First-principles data

Sb₂Te₂Se, 2D form, +2% biaxial strain in its plane; HSE06@PBE; calculated band gap: 1.15 eV
Sr3Ni2O5 [Immm], +2.4% biaxial strain in the (100) plane, other dimensions held; PBE; mean distance to the nearest neighbour: 2.149 Å; shortest distance from Ni to its first shell of neighbours: 1.949 Å; longest distance from Ni to its first shell of neighbours: 1.974 Å
monoclinic MoWTe₄ [C2/m], +3.6% uniaxial strain along [010]; rev-vdW-DF2 (remark: doubtful); electron effective mass: 0.54 electron masses
InSb, +1.5% biaxial strain in the (001) plane; LDA (remark: without LO-TO splitting); highest zone-center phonon: 176 cm⁻¹; vs lab value: unstrained InSb (zinc blende, F-43m): highest zone-centre phonon 180 cm⁻¹ (Raman spectroscopy)
tetragonal Pt₂NCl [P4₂], +1.5% biaxial strain in the (001) plane, other dimensions held; PBE; mean distance to the nearest neighbour: 2.017 Å; shortest distance from Cl to its first shell of neighbours: 2.332 Å; longest distance from Cl to its first shell of neighbours: 2.489 Å
cubic CaAu₂Cd [Fm-3m]; PBEsol; formation energy: -0.54 eV per atom
VSSe, 2D form; PBEsol; largest spin moment on one atom: 0.783 μB
trigonal BNO₄ [P3₁21]; HSE06@PBE; calculated band gap: 7.94 eV
tetragonal Bi [P4/nmm]; PBE; density of states within about 0.2 eV of the Fermi level: 0.603 states/eV per atom; mean Fermi velocity: 12.92 10⁵ m/s; energy relative to the R-3m structure: 44.96 meV/atom
CaF2-type NiSi₂; RPBE; density of states within about 0.2 eV of the Fermi level: 0.308 states/eV per atom; mean Fermi velocity: 6.900 10⁵ m/s
MoS₃, 2D form; HSE06@PBE; calculated smallest direct gap: 1.674 eV
tetragonal Pt₂Si [I4/mmm], +0.5% biaxial strain in the (001) plane; PBEsol (remark: without LO-TO splitting); highest zone-center phonon: 341 cm⁻¹
orthorhombic Al₄PAs₂Sb [Pmm2]; PBEsol; shear modulus (Hill average): 37.21 GPa; Young's modulus (Hill average): 94.81 GPa
orthorhombic PbSi₃C₂Ge₂ [Cmm2], -1% uniaxial strain along [001]; SevenNet-l3i5 (machine-learned potential) (remark: doubtful: it relaxed to a cell whose proportions differ from the given one's by over 8%); energy relative to the unstrained cell: 0.263 meV/atom; uniaxial stress, positive in tension: -0.473 GPa
orthorhombic Cd₂ZnS₂Se [Imm2]; Stillinger-Weber (force field); volume: 24.1 Å³ per atom
WPI, sheet; HSE06; calculated band gap: 0.00 eV